DFT results

formula & space group & measured & theory & result \\
\hline
Rb$_2$HgCdF$_6$ & Fm-3m, No. 225 & - & r2SCAN meta-GGA & calculated min. direct gap 2.34 eV; calculated E$_g$ (with SOC) 2.26 eV \\
Ca$_5$Ga$_2$As$_6$ & Pbam, No. 55 & - & HSE06 hybrid DFT & calculated min. direct gap 0.70 eV; calculated E$_g$ (with SOC) 0.69 eV \\
C$_4$H$_6$N$_4$O$_4$ & P-1, No. 2 & - & r²SCAN+rVV10 & calculated min. direct gap 1.58 eV \\
Cl4 F2 Ir1 K2 & I4/mmm, tetragonal & - & HSE06 hybrid DFT & calculated min. direct gap 1.79 eV \\
CaMgSi2O6 & C2/c & - & r2SCAN meta-GGA & calculated min. direct gap 5.37 eV \\
KYTeSe & R3m, No. 160 & - & HSE06 hybrid DFT & calculated min. direct gap 3.05 eV; calculated E$_g$ (with SOC) 1.82 eV; calculated minimum direct band gap with spin-orbit coupling 2.94 eV \\
Ta$_9$O$_{21}$(AsO$_4$) & I-4, No. 82 & - & HSE06 hybrid DFT & calculated min. direct gap 4.40 eV; calculated E$_g$ (with SOC) 4.35 eV; calculated minimum direct band gap with spin-orbit coupling 4.37 eV \\
Cs$_2$In$_2$Bi$_2$O & C2/m, No. 12 & - & HSE06 hybrid DFT & calculated min. direct gap 0.91 eV; calculated E$_g$ (with SOC) 0.33 eV; calculated minimum direct band gap with spin-orbit coupling 0.33 eV \\
Sr$_5$SnSe$_6$ & C2/m, No. 12 & - & r²SCAN+rVV10 & calculated min. direct gap 2.57 eV; calculated E$_g$ (with SOC) 2.29 eV \\
platinous sulfide (PtS) & P4$_2$/m, No. 84 & PtS (tetragonal, B17, P42/mmc): optical gap = 0.8 eV (polycrystal), band gap = 0.64 eV (polycrystal, thermal gap, p-type) & HSE06 hybrid DFT & calculated min. direct gap 1.36 eV; calculated E$_g$ (with SOC) 1.19 eV; calculated minimum direct band gap with spin-orbit coupling 1.19 eV \\
LaBi$_2$O$_4$F & P4/mmm, No. 123 & - & r2SCAN meta-GGA & calculated min. direct gap 1.80 eV; calculated E$_g$ (with SOC) 1.38 eV \\
BiCmV$_2$O$_8$ & I-4m2, No. 119 & - & HSE06 hybrid DFT & calculated min. direct gap 4.47 eV; calculated E$_g$ (with SOC) 3.44 eV \\
CsReO$_2$Cl$_4$ & P2$_1$/c, No. 14 & - & HSE06 hybrid DFT & calculated min. direct gap 2.66 eV; calculated E$_g$ (with SOC) 2.56 eV; calculated minimum direct band gap with spin-orbit coupling 2.56 eV \\
SrAg$_2$Ta$_2$O$_7$ & Immm, No. 71 & - & HSE06 hybrid DFT & calculated min. direct gap 2.81 eV; calculated E$_g$ (with SOC) 2.61 eV; calculated minimum direct band gap with spin-orbit coupling 2.76 eV \\
Tl$_2$Sr$_3$Br$_8$ & C2/m, No. 12 & - & HSE06 hybrid DFT & calculated min. direct gap 5.03 eV; calculated E$_g$ (with SOC) 4.53 eV; calculated minimum direct band gap with spin-orbit coupling 4.69 eV \\
K$_2$AgGeBr$_5$ & Cmc2$_1$, No. 36 & - & r²SCAN+rVV10 & calculated min. direct gap 2.13 eV \\
ZnAt$_2$ & P4$_2$/nmc, No. 137 & - & HSE06 hybrid DFT & calculated min. direct gap 2.17 eV; calculated E$_g$ (with SOC) 1.22 eV; calculated minimum direct band gap with spin-orbit coupling 1.22 eV \\
BaCa(SO$_4$)$_2$ & P-3m1, No. 164 & - & HSE06 hybrid DFT & calculated min. direct gap 7.19 eV; calculated E$_g$ (with SOC) 7.20 eV \\
Cs$_2$Nb$_4$O$_{11}$ & Imma, No. 74 & Cs2Nb4O11 (orthorhombic antiferroelectric low-temperature phase, Pnna): band gap = 3.55 eV (single crystal, 300 K, spectroscopic ellipsometry); Cs2Nb4O11 (pyrochlore-like): band gap = 3.7 eV & HSE06 hybrid DFT & calculated min. direct gap 4.66 eV; calculated E$_g$ (with SOC) 4.57 eV \\
Pd$_3$Se$_2$S & P4$_2$/mbc, No. 135 & - & HSE06 hybrid DFT & calculated min. direct gap 1.17 eV; calculated E$_g$ (with SOC) 1.10 eV \\
Tl$_2$PaI$_4$Br$_2$ & C2/m, No. 12 & - & HSE06 hybrid DFT & calculated min. direct gap 2.94 eV \\
Ba$_3$Bi$_2$S$_7$ & C2/m, No. 12 & - & HSE06 hybrid DFT & calculated min. direct gap 2.54 eV; calculated E$_g$ (with SOC) 2.31 eV; calculated minimum direct band gap with spin-orbit coupling 2.42 eV \\
ScInIrO$_6$ & P-31c, No. 163 & - & HSE06 hybrid DFT & calculated min. direct gap 1.77 eV \\
Li$_4$ZnN$_3$H$_3$ & Imm2, No. 44 & - & HSE06 hybrid DFT & calculated min. direct gap 3.49 eV; calculated E$_g$ (with SOC) 3.49 eV \\